Computed values

rev-vdW-DF2 predicts that SnTiS$_2$Se$_2$ [P$\bar{3}$m1, no. 164] has an atomic volume of 22.9 Å³ per atom.

Tersoff (force field) gives GaN [R3m, no. 160] (pressure: 5 GPa) an atomic volume of 11.1 Å³ per atom. As measured, GaN (P63mc) at ambient pressure has a volume of 11.52 Å³/atom (diffraction).

PBEsol gives ZnSiP$_2$ [P$\bar{4}$m2, no. 115] an atomic volume of 18.7 Å³ per atom.

PBEsol predicts that Sr$_2$SSe [R3m, no. 160] has an atomic volume of 28.3 Å³ per atom.

HSE06+D3(BJ) predicts that WO$_2$ [R3m, no. 160] has an atomic volume of 11.0 Å³ per atom. As measured, WO2 (P21/c) has a volume of 11.09 Å³/atom (diffraction).

PBEsol gives IrCdF$_6$ [R$\bar{3}$, no. 148] an atomic volume of 14.1 Å³ per atom.

PET-OMAD-S (machine-learned potential) gives Pb$_3$GeSn$_2$ [P3m1, no. 156] an atomic volume of 35.9 Å³ per atom.

EAM (force field) predicts that Fe$_5$W$_3$ [P4/mmm, no. 123] (pressure: 4.5 GPa) has an atomic volume of 12.8 Å³ per atom.

TM predicts that LaPdAs [P63/mmc] has an atomic volume of 21.8 Å³ per atom.

r²SCAN-L predicts that CuPtW [P4/nmm, no. 129] has an atomic volume of 14.5 Å³ per atom.

rSCAN gives Os$_2$TiGe [Fm$\bar{3}$m, no. 225] an atomic volume of 14.1 Å³ per atom.

HSE06 predicts that LaBa$_3$ [Cmmm, no. 65] has an atomic volume of 56.8 Å³ per atom.

r²SCAN+D3(BJ) predicts that baddeleyite-type NbNO [P2$_1$/c, no. 14] (under biaxial strain of +0.5% in the (010) plane) has an atomic volume of 10.7 Å³ per atom. In the lab, unstrained NbNO (P21/c) shows a volume of 10.65 Å³/atom (diffraction).

PBEsol gives CoSi2Al6 [P-62m] an atomic volume of 15.1 Å³ per atom.

MACE-MPA-0 (machine-learned potential) gives ZnSiN$_2$ [P3m1, no. 156] (-0.75% strain applied along the [11$\bar{2}$0] axis) an atomic volume of 10.8 Å³ per atom.

r2SCAN predicts that Rh$_4$Zr$_4$Zn$_3$Mg [I4mm, no. 107] has an atomic volume of 16.7 Å³ per atom.

PBEsol gives Ga$_2$InN$_3$ [Imm2, no. 44] an atomic volume of 12.6 Å³ per atom.

PBEsol gives LuIn2Al [P4/mmm] an atomic volume of 21.3 Å³ per atom.

PBEsol gives ZnMgO$_2$ [R$\bar{3}$m, no. 166] an atomic volume of 9.5 Å³ per atom.

LDA predicts that ZnGaInO$_4$ [R3m, no. 160] has an atomic volume of 11.4 Å³ per atom.

r²SCAN+D3(BJ)-ATM gives CaSr$_2$BaO$_4$ [P4/mmm, no. 123] an atomic volume of 17.4 Å³ per atom.

LDA predicts that monoclinic ordered GaTe0.25Se0.25S0.5 [Cm] ((100)-plane biaxial strain: +1%) has an atomic volume of 24.2 Å³ per atom.

PBEsol predicts that Ca2Al2Se5 [Ima2] has an atomic volume of 24.0 Å³ per atom.

MS0 predicts that Cd$_3$Au$_2$ [R$\bar{3}$m, no. 166] has an atomic volume of 18.8 Å³ per atom.